Simulation summary

## SbS$_2$ (#12), +1% biaxial strain in the (001) plane
rVV10 results
volume: 24.7 Å³/atom

## MgVO$_2$ (#12), +2% uniaxial strain along [100]
DFT-PBEsol results
volume: 9.4 Å³/atom

## TiO$_2$ (titanium dioxide) (#33)
DFT-PBEsol results
volume: 24.1 Å³/atom
measured: TiO2 (P42/mnm): volume = 10.38 Å³/atom (diffraction)

## Ti$_2$ZnGe$_3$ (#38), -2% biaxial strain in the (100) plane
HSE12s results
volume: 15.1 Å³/atom

## ZrPt$_6$Si$_4$ (#187)
DFT (r2SCAN) results
volume: 15.3 Å³/atom

## AgAl5 (P4/mmm)
hybrid DFT (HSE06) results
volume: 16.5 Å³/atom

## Hg6SSe2Te3 (Pm)
MACE-MPA-0 (machine-learned potential) results
volume: 33.3 Å³/atom

## Ga$_4$NP$_2$As (#121)
GFN1-xTB (tight binding) results
volume: 20.0 Å³/atom

## HfTaAg (P4/nmm)
DFT-PBEsol results
volume: 18.4 Å³/atom

## YTlGeCl$_6$ (#149)
DFT (r2SCAN) results
volume: 31.8 Å³/atom

## ordered Ge$_{0.875}$Si$_{0.125}$ (#8)
Tersoff (force field) results
volume: 22.3 Å³/atom

## Pd$_{10}$ZnAg (#12)
DFT (r2SCAN) results
volume: 15.0 Å³/atom

## ordered AlSb$_{0.75}$As$_{0.25}$ (#166), at 6 GPa
DFT (LDA) results
volume: 19.9 Å³/atom

## CaTiPt2Sn (I-4m2)
vdW-DF3-opt2 results
volume: 20.5 Å³/atom

## Y2TeSeH2 (P-6m2)
PET-OMat-S (machine-learned potential) results
volume: 18.1 Å³/atom

## Sr$_2$RuGa (#160), at 4.5 GPa
HSEsol results
volume: 27.9 Å³/atom

## Nb2WAl3 (R-3m)
optB86b-vdW results
volume: 16.2 Å³/atom

## SrAgPtSi$_2$ (#119)
r2SCAN+SOC results
volume: 19.1 Å³/atom

## Al4NPBi2 (Pm)
DFT (r2SCAN) results
volume: 22.1 Å³/atom

## Ag$_4$Ni (#12)
DFT (r2SCAN) results
remark: doubtful
volume: 15.9 Å³/atom

## NiGe$_2$ (nickel digermanide) (#58)
DFT-PBEsol results
volume: 15.1 Å³/atom

## NaSrP (F-43m)
PET-MAD-S 1.6 (machine-learned potential) results
volume: 29.1 Å³/atom

## Ta2Se3 (P21/m)
hybrid DFT (HSE06) results
volume: 20.0 Å³/atom

## IrPtCu$_2$Al$_4$ (#156)
hybrid DFT (HSE06) results
volume: 14.7 Å³/atom

## Sc2GaAlN4 (P4mm)
DFT-PBEsol results
volume: 10.1 Å³/atom

## HgTe (mercury telluride) (#216)
DFT (LDA) results
volume: 33.2 Å³/atom
measured: volume = 33.70 Å³/atom (diffraction)

## Ag2CdZrSe2Te2 (Fmm2)
r2SCAN+rVV10 results
volume: 30.3 Å³/atom

## Sr2CoZnO2Se2 (P3m1), -0.5% uniaxial strain along [11-20]
hybrid DFT (HSE06) results
remark: not the ground state
volume: 20.7 Å³/atom

## Pt$_2$AgGa (#123)
hybrid DFT (HSE06) results
volume: 15.4 Å³/atom

## Zr$_5$Mo (#12), +2.4% biaxial strain in the (001) plane
r2SCAN+D3(BJ)-ATM results
volume: 22.1 Å³/atom

## InGaAlP3 (Cc)
GFN1-xTB (tight binding) results
volume: 23.1 Å³/atom

## LiBaAgVSe$_4$ (#82)
DFT (r2SCAN) results
volume: 26.2 Å³/atom